DFT results

According to LDA, a sheet of Sn4S5Se3 (Pm) (1 layer) (remark: doubtful) has an ionization energy of 6.30 eV.
At the PET-OMat-S (machine-learned potential) level, Ca3Si5Ge (R3) shows an atomic volume of 21.8 Å3/atom.
At the PBEsol level, the (100) facet of Ni₃Ru (Pmmn, no. 59) (thickness t = 6.2 Å) shows a surface energy per unit area of 2.38 J/m².
According to PBEsol, a neutral Ti vacancy (12-fold site) in Ti5Te4 (I4/m) (27-atom cell) has a N(E) within ~0.4 eV of EF of 0.823 states/eV per atom.
According to HSE06, delta-gallium monoselenide (P6₃mc, no. 186) has a calculated VBM–CBM gap of 1.67 eV. When GaSe (P63mc) is measured, the band gap is 2.3 eV (film, 3 layers, 77 K, scanning tunnelling spectroscopy).
At the PET-OMAD-S (machine-learned potential) level, the (101̄0) facet of delta-AuSn (P6₃/mmc, no. 194) (thickness t = 15.0 Å) shows a surface energy per unit area of 0.66 J/m².
According to PBE+D3(BJ), Nb substituting for Ta in TaWSe4 (P-6m2) (1 in 4) has a lattice parameter a of 3.363 Å, a lattice parameter c of 12.53 Å, a mean distance between the dopant and its 6 nearest neighbours of 2.586 Å and a ΔV_atom/V_atom of -0.176 %.
According to LDA, Se₂Te₂TiZr (Pm, no. 6) has a heat of formation of -1.06 eV atom⁻¹.
At the PBEsol level, a neutral missing tellurium atom (V_Te) (next to 6 Sb) in a sheet of GST-124 (28-atom host supercell) (remark: doubtful) shows a work function φ of 4.40 eV.
According to PBEsol, Te substituting for I in Cd2As3I (C2/c) (1 in 6) has a lattice parameter a of 8.389 Å, a lattice constant b of 9.635 Å, a lattice parameter c of 7.861 Å, a mean distance between the dopant and its 2 nearest neighbours of 2.847 Å and a ΔV_atom/V_atom of -1.333 %.
At the PBE level, the (112̄0) facet of carborundum (R3̄m, no. 166) (thickness t = 13.9 Å) shows a surface energy per unit area of 2.38 J/m². In experiments on SiC (phase not stated), the mean surface energy is 2.8 J/m² (ceramic).
At the vdW-DF-C09 level, Al₂Ge₂S₅ (P3̄m1, no. 164) shows a heat of formation of -0.89 eV atom⁻¹.
According to PBEsol, barium manganese trioxide (P6₃mc, no. 186) has a highest spin magnetic moment among all atomic sites of 2.684 Bohr magnetons. As measured, BaMnO3 (hexagonal, P63/mmc) has an ordered moment of 3 μB (for Mn, 1.8 K).
According to PBE, BNiSi₂Ti₅ (Amm2, no. 38) (remark: doubtful: it includes the strain energy of another functional's geometry) has an enthalpy of mixing ΔH_mix from the P6̄2m end members Ti₆BSi₂ and Ni₆BSi₂ of -3.508 meV/atom.
At the r²SCAN level, gallium substituting for silicon (Ga_Si) in MnP-type nickel monosilicide (doped with 25% gallium and biaxially strained by -0.5% in the (001) plane) shows a N(E) within ~0.4 eV of EF of 0.245 states/eV per atom.
At the r2SCAN+rVV10 level, Bi₂ClO₇V₂ (P1, no. 1) (two dopants in close proximity) shows a net spin magnetisation per cell of 2 Bohr magnetons and a highest spin magnetic moment among all atomic sites of 1.351 Bohr magnetons.
According to PBEsol, the (110) surface of rock-salt CaSe (Fm-3m) (6.2 Å film) has an ionization energy of 4.00 eV.
At the PBE level, Ge₆Si (P1̄, no. 2) shows a lattice parameter a of 4.044 Å, a lattice constant b of 9.014 Å and a lattice parameter c of 9.886 Å.
At the SCAN level, the (100) surface of In2SeS (Pmn21) (4.1 Å film) (remark: doubtful: it includes the strain energy of another functional's geometry) shows a surface energy per unit area of 0.28 J/m².
At the SCAN level, nitrogen substituting for carbon (N_C) (next to 6 Nb) in AlCNbTi (P3̄m1, no. 164) (N doping level: 25%) shows a N(E) within ~0.4 eV of EF of 0.342 states/eV per atom.
According to PET-OMat-S+D3(BJ) (machine-learned potential), a neutral tellurium interstitial (Teᵢ) in zinc telluride (I4̄m2, no. 119) (in-plane strain: +1.2% biaxial, plane: (001), cell size: 32 atoms, μ_Te at the Te-rich limit) has a ΔEf of 2.20 eV.
At the r²SCAN level, the (010) facet of AsGaInP (Cm, no. 8) (thickness t = 8.2 Å) shows an ionization energy of 5.42 eV.
At the LDA level, the (112̄0) facet of AlCu (P6̄m2, no. 187) (thickness t = 8.3 Å) shows a N(E) within ~0.2 eV of EF of 0.361 states/eV per atom.
At the GFN1-xTB (tight binding) level, C₂GeSi (R3m, no. 160) shows a calculated maximum gap around the Fermi energy of 0.721 eV and a calculated energy of the lowest unoccupied state relative to the highest occupied state of 0.721 eV.